Q: What does MS-PBEl give for Ti5Mo4Fe in P4/mmm?
A: The calculated band gap Eg is 0.0 eV.

Q: What does DFT-PBEsol give for B19 WIr (+1.2% axial strain in the [001] direction)?
A: The calculated band gap Eg is 0.0 eV.

Q: What does mBEEF give for PbSb in R3m?
A: The calculated band gap Eg is 0.0 eV.
When PbSb (phase not stated) is measured, the band gap is 0 eV (a metal, no gap).

Task: estimate the vdW-DF-C09 result for Y3GaSe2 in Immm.
Answer: calculated band gap Eg 0.0 eV

Task: estimate the r²SCANh result for YScAl2N4 in I-4m2.
Answer: calculated band gap Eg 2.1 eV

Q: What does PBEsol+D3 give for tetragonal CHN?
A: The calculated band gap Eg is 7.0 eV.

Q: What does PBEsol+DMFT give for RbTiSe2 in C2/c?
A: The calculated band gap Eg is 0.0 eV.

Task: estimate the GLLB-SC result for SrCaZnP2 in Cmc21.
Answer: calculated band gap Eg 1.9 eV

Q: What does DD-r²SCANH give for BN (boron nitride) in P-6m2 (+1% axial strain in the [1-100] direction)?
A: The calculated band gap Eg is 6.6 eV.
In the lab, unstrained BN (P-6m2) shows an optical gap of 6.04 eV (deep-UV cryogenic micro-photoluminescence of the exciton).

Task: estimate the DFT-HSE06 result for WCoCu4 in F-43m.
Answer: calculated band gap Eg 0.0 eV

Q: What does DFT (LDA) give for La2CoN3 in Immm?
A: The calculated band gap Eg is 0.0 eV.

Task: estimate the DFT-PBEsol result for MgZn7S7Se in P3m1.
Answer: calculated band gap Eg 1.6 eV